Compound; Symmetry; expt.; Method; Remark; Static dielectric constant ε_0
BiTaO4; Pnna; BiTaO4 (phase not stated): static permittivity = 43.5 (ceramic, microwave frequency); GGA-PBEsol; -; 58
NaBrO3 (sodium bromate); P2_13, no. 198; static permittivity = 5.96 (NaClO3 structure, single crystal, 298 K); r²SCAN+rVV10; -; 6
ScF3 (scandium trifluoride); Pm-3m, no. 221; -; HSE06+D3; -; 7
Ni3(BO3)2 (nickel orthoborate); Pnnm, no. 58; -; PBE+D3; D3 may have made this false; 10
Be2(BO3)(OH); Pbca; -; PBE0; -; 5
Si (silicon); -; static permittivity = 11.7 (diamond); r²SCAN; -; 12
CaC2-type barium peroxide; -; static permittivity = 10.7 (298 K, at 2 MHz); PBE+D3; -; 17
CuSO4; Pnma; static permittivity = 10.3 (298 K); HSE06+D3; -; 7
BaZnP2O7; P-1; -; HSE06; -; 9
Bi4O3(BO3)2; P2_1/c, no. 14; -; r²SCAN+rVV10; -; 36
rock-salt CaS; Fm-3m; static permittivity = 9.3; r²SCAN0; -; 10
Sr5Nb4O15; P-3c1; static permittivity = 40 (polycrystal, 93% dense, microwave resonator); PBE0; -; 81
rock-salt barium selenide; -; static permittivity = 10.7; BLYP; -; 15
alpha-tin monoselenide; Pnma, no. 62; static permittivity = 45 (orthorhombic, distorted NaCl); GGA-PBEsol; -; 57
X2-Y2SiO5; C2/c; static permittivity = 9.8 (least principal value, infrared generalized ellipsometry); PBE+D3; -; 12
fluorite cadmium(II) fluoride; Fm-3m, no. 225; static permittivity = 8.33 (300 K, 100 kHz to 10 MHz); r²SCAN0; -; 8
Be3Al2Si6O18; P6/mcc; static permittivity = 6.75 (beryl); GGA-PBEsol; -; 6
aragonite (calcium carbonate); -; static permittivity = 8.67 (aragonite, at 1 MHz); HSE06; -; 10
CdCl2-type nickel(II) chloride; -; -; HSE06+D3; D3 may have made this false; 5
NaBa4Sb3O12; Im-3m, no. 229; static permittivity = 14.8 (cubic, at 1 MHz); r²SCAN0; -; 21
baghdadite (Ca3ZrSi2O9); -; static permittivity = 10.6 (ceramic, at microwave frequency); GGA-PBE; -; 13
rock-salt magnesium sulphide; Fm-3m, no. 225; static permittivity = 11 (rock salt); PBE0; -; 15
NdPO4 (neodymium orthophosphate); P2_1/c, no. 14; static permittivity = 10.3 (ceramic, microwave frequency); r²SCAN0; -; 10
LiI (lithium iodide); Fm-3m, no. 225; static permittivity = 16.85; HSE06+D3; -; 12
MgTa2O6; P42/mnm; static permittivity = 28 (powder, microwave dielectric measurement); BLYP; -; 38
PbHfO3 (lead hafnate); Pbam, no. 55; static permittivity = 120 (powder, dielectric measurement at room temperature); GGA-PBEsol; -; 89
scheelite-type potassium periodate; -; static permittivity = 5.09 (scheelite structure, polycrystal, 298 K); B3LYP; -; 6
carobbiite (potassium fluoride); -; static permittivity = 5.5 (table mostly at 300 K); r²SCAN+rVV10; -; 5
PbO; P4/nmm; static permittivity = 25.9 (tetragonal); BLYP; it relaxed far from the starting structure; 7
chalcopyrite AGSe; I-42d, no. 122; static permittivity = 9.05 (in the basal plane, 300 K, infrared); HSE06+D3; -; 9
YAlO3 (yttrium orthoaluminate); Pnma, no. 62; static permittivity = 16 (orthorhombic, at 1 MHz); r²SCAN+D4; -; 16
tetragonal silver thiogallate; -; static permittivity = 8.41 (average over crystal directions); r²SCAN0; -; 8